Crystal  Space group  Case  Functional  Remark  Result  measured
C4H5BrClN3  P-1  +4.5% equibiaxial strain in (001), other strain components zero  r2SCAN+rVV10  -  electron effective mass 3.55 mₑ  -
Hf2Al2O7  C2/m  -  DFT-PBEsol  -  volume 12.1 A^3/atom  -
BAl2Sb2As  P3m1  -  r2SCAN-L  -  volume 24.2 A^3/atom  -
CdHgSeTe  P3m1  [1-100] axis strained uniaxially by -1.2%  Stillinger-Weber (force field)  -  energy difference ΔE with respect to the unstrained lattice 0.755 meV per atom; uniaxial tensile stress (negative in compression) -0.648 GPa  -
PdCoSrO6  P312  -  CHGNet 0.3.0 (machine-learned potential)  -  volume 13.5 A^3/atom  -
perovskite InBiO3  Pna2_1  -  DFT-r2SCAN  -  volume 14.2 A^3/atom  volume = 13.99 Å³/atom (diffraction)
1T-PtTe2  -  -  r2SCAN+D3(BJ)  -  ΔH_f -0.44 eV/atom  formation enthalpy = -14 kcal/mol (298 K)
cubic CuZrF6  -  -  PBEsol+SOC  doubtful: the average over energy may be far from the value at the Fermi level itself, and can even change the other way  DOS near E_F (about ±0.2 eV) 0.500 states/eV per atom  -